DFT results

Calculations on Mo1 S1 Se3 W1 [P3m1, No. 156] (-3% biaxial strain in the (0001) plane) with GFN1-xTB (tight binding) yield a volume of 17.8 Å³/atom. With r²SCAN, we obtain for nitratine (NaNO3) [R-3c] (at 2 GPa) a mean electron effective mass of 2.64 m_e. Calculations on InCl (indium(I) chloride) [Cmcm, No. 63] with rev-vdW-DF2 yield a calculated band gap of 1.27 eV. With GGA-PBEsol, we obtain for bct tin [I4/mmm, No. 139] (-2.4% biaxial strain in the (110) plane) a volume of 26.1 Å³/atom. When unstrained Sn (I4/mmm) is measured, the volume is 29.51 Å³/atom (diffraction). Calculations on Ge1 O8 Si3 [C2, No. 5] (+1.5% biaxial strain in the (001) plane) with HSE06@PBE yield a calculated band gap of 6.35 eV. Calculations on Ir2 Ti3 W3 [Pmm2, No. 25] (+1.2% biaxial strain in the (001) plane) with r²SCAN yield a lattice constant a of 4.995 Å, a lattice constant b of 5.101 Å, a lattice constant c of 4.941 Å, a density of 14.24 g/cm³, a mean distance to the nearest neighbour of 2.558 Å and a shortest distance from Ti to its first shell of neighbours of 2.453 Å. With r²SCAN, we obtain for HfMoTi2O8 [Cmmm] a calculated band gap of 0.00 eV. With GGA-PBEsol, we obtain for C3 N1 Ti4 [Pm-3m, No. 221] (+3% uniaxial strain along [001]) a density of states within about 0.2 eV of the Fermi level of 0.225 states/eV per atom, an energy relative to the unstrained cell of 12.88 meV/atom and a uniaxial stress, positive in tension of 13.50 GPa. Calculations on cubic Laves phase CaIr2 with GGA-PBEsol (remark: without LO-TO splitting) yield a highest zone-center phonon frequency of 238 cm-1. With GGA-PBE, we obtain for Pt2CuAl6 [I4/mmm] (+1.5% biaxial strain in the (001) plane, other dimensions held) a lowest optical phonon at the zone centre (negative if imaginary) of 82.11 cm⁻¹. With SevenNet-l3i5 (machine-learned potential), we obtain for Na3Sb [Pmm2] (+1.6% uniaxial strain along [010]) an energy relative to the unstrained cell of 0.728 meV/atom and a uniaxial stress, positive in tension of 0.518 GPa. With GGA-PBEsol, we obtain for Ba1 O3 W1 [Pm-3m, No. 221] a bulk modulus of 209 GPa. With GGA-PBE, we obtain for gamma-Si3N4 [Fd-3m] (+1% biaxial strain in the (001) plane) an energy relative to the unstrained cell of 2.800 meV/atom and a mean in-plane stress, positive in tension of 5.419 GPa. Calculations on a sheet of ZrS2 with r²SCAN yield an electron affinity of 5.23 eV. Calculations on quartz-type beryllium fluoride [P3121, No. 152] with GGA-PBE yield a static dielectric constant of 3.4. With GGA-PBEsol, we obtain for Hf3Sn3N8 [R-3m] (+1% biaxial strain in the (11-20) plane) an energy relative to the unstrained cell of 3.050 meV/atom and a mean in-plane stress, positive in tension of 3.808 GPa.